Simulation summary

According to EAM (force field), FePt₂Pd [Pmmm, No. 47] has a volume of 13.8 Å³ per atom. According to DFT-PBEsol, In₂GeSiO₇ [Cm, No. 8] has a volume of 12.4 Å³ per atom. According to MACE-MPA-0 (machine-learned potential), ordered Hf₀.₂₅Ti₀.₇₅O₂ [P4̄m2, No. 115] has a volume of 10.6 Å³ per atom. Experimentally, unstrained Cu3Se2 (P-421m) has a volume of 17.56 Å³/atom (diffraction). At the PET-MAD-S 1.6 (machine-learned potential) level, umangite (Cu₃Se₂) (-1% biaxial strain parallel to (001)) shows a volume of 17.2 Å³ per atom. According to PET-OMat-S (machine-learned potential), tetranickel nitride (Ni₄N) [P4̄3m, No. 215] has a volume of 10.7 Å³ per atom. In the lab, Ti (P63/mmc) shows a volume of 17.66 Å³/atom (diffraction). According to DFT-PBEsol, alpha-titanium has a volume of 16.7 Å³ per atom. At the DFT-r2SCAN level, Sn₂SiC [Cm, No. 8] shows a volume of 19.8 Å³ per atom. Measurements on unstrained NiAl (Pm-3m) find a volume of 11.96 Å³/atom (diffraction). According to DFT (LDA), B2 NiAl [Pm-3m] (+2% uniaxial strain along [111]) has a volume of 11.4 Å³ per atom. According to DFT-r2SCAN, ZrTe2 [Pa-3] has a volume of 30.6 Å³ per atom. At the DFT-PBEsol level, MgZn₂In₂O₆ [R3m, No. 160] (+2.4% biaxial strain parallel to (0001)) shows a volume of 13.1 Å³ per atom. At the DFT-r2SCAN level, KBiZr₂O₆ [Fm3̄m, No. 225] (remark: doubtful) shows a volume of 14.1 Å³ per atom. According to PET-MAD-S 1.6+D3(BJ) (machine-learned potential), Sr2TiSnO6 [Fm-3m] (+0.5% biaxial strain in the (110) plane) has a volume of 12.6 Å³ per atom. According to DFT-r2SCAN, ordered Cd₀.₅Hg₀.₅S₀.₅Se₀.₅ [Pmm2, No. 25] (+2.4% biaxial strain parallel to (001)) has a volume of 27.8 Å³ per atom. Experiment gives MnFe2Si (Fm-3m) a volume of 10.92 Å³/atom (diffraction). According to SevenNet-l3i5 (machine-learned potential), MnFe2Si [Fm-3m] has a volume of 10.9 Å³ per atom. At the PET-OMat-S+D3(BJ) (machine-learned potential) level, In₅Al₂PAs₆ [Imm2, No. 44] (-0.5% biaxial strain parallel to (001)) shows a volume of 26.2 Å³ per atom. According to DFT (LDA), L12 scandium trialuminide [Pm3̄m, No. 221] has a volume of 16.4 Å³ per atom. At the PET-OMAD-S (machine-learned potential) level, TaVMoP₃ [P6̄, No. 174] shows a volume of 14.1 Å³ per atom. In the lab, unstrained MgAg (Pm-3m) shows a volume of 18.00 Å³/atom (diffraction). At the PBE+SOC level, CsCl-type MgAg (uniaxial strain ε = +1.5% along [110]) shows a volume of 18.8 Å³ per atom. According to SCAN, ZnPt2In3 [R3m] has a volume of 20.3 Å³ per atom. At the PBE+U level, Gd₅Si₃C [P6₃/mcm, No. 193] shows a volume of 23.1 Å³ per atom. According to DFT-PBEsol, FeNi₂ [I4/mmm, No. 139] (+1.6% biaxial strain parallel to (001)) has a volume of 10.8 Å³ per atom. According to DFT-PBE, zinc-blende Si₀.₅Ge₀.₅ (+3.6% biaxial strain parallel to (110)) has a volume of 23.4 Å³ per atom. As measured, BaTiO3 (Pm-3m) has a volume of 12.87 Å³/atom (diffraction). At the DFT (LDA) level, cubic perovskite barium titanate (relaxed from Pmmm) shows a volume of 12.2 Å³ per atom. As measured, unstrained SrCaC2O6 (Pmc21) has a volume of 12.24 Å³/atom (diffraction). At the DFT-PBE level, SrCaC2O6 [Pmc21] (+0.75% biaxial strain in the (001) plane) shows a volume of 12.9 Å³ per atom.